compound & symmetry & system & theory & remark & ω_max(Γ) [cm⁻¹] & experiment \\
\hline
TiMoN2 & Cc & - & PET-OMat-S (machine-learned potential) & without LO-TO splitting & 613 & - \\
LiCuCl2 & P4/mmm & - & PET-OMat-S (machine-learned potential) & without LO-TO splitting & 232 & - \\
RbHgBr3 & Pm-3m & - & PET-OMat-S (machine-learned potential) & without LO-TO splitting & 131 & - \\
wurtzite CdSe & P63mc & +1.2% biaxial strain in the (0001) plane & bond-order (force field) & without LO-TO splitting & 224 & - \\
WMoSe4 & Pmmn & uniaxial strain ε = -3% along [001] & PBE+D3(BJ) & without LO-TO splitting & 342 & - \\
HfVN2 & P-6m2 & - & r2SCAN meta-GGA & without LO-TO splitting & 656 & - \\
TlGaPAs & P3m1 & - & PET-OMat-S (machine-learned potential) & without LO-TO splitting & 283 & - \\
FeNi7 & Fm-3m & - & MACE-MPA-0 (machine-learned potential) & without LO-TO splitting & 284 & - \\
CuZn & Pm-3m & at the lattice parameters of AuZn & r2SCAN meta-GGA & without LO-TO splitting & 108 & - \\
D022 TaAl3 & I4/mmm & -2% uniaxial strain along [110] & EAM (force field) & without LO-TO splitting & 302 & - \\
NaSr2NbS6 & Fm-3m & - & SevenNet-l3i5 (machine-learned potential) & without LO-TO splitting & 399 & - \\
HfN (hafnium nitride) & Fm-3m & at the lattice parameters of TiN & DFT (PBEsol) & without LO-TO splitting & 717 & - \\
Al2CS & R3m & - & DFT-LDA & without LO-TO splitting & 749 & - \\
wurtzite gallium phosphide & - & - & DFT (PBEsol) & without LO-TO splitting & 366 & GaP (F-43m): highest zone-centre phonon = 366 cm⁻¹ (300 K, infrared reflectivity) \\
RhPtAl2 & P4/mmm & - & MACE-MPA-0 (machine-learned potential) & without LO-TO splitting & 338 & - \\
GeSi4C4Sn & Imm2 & - & MACE-MPA-0 (machine-learned potential) & without LO-TO splitting & 732 & - \\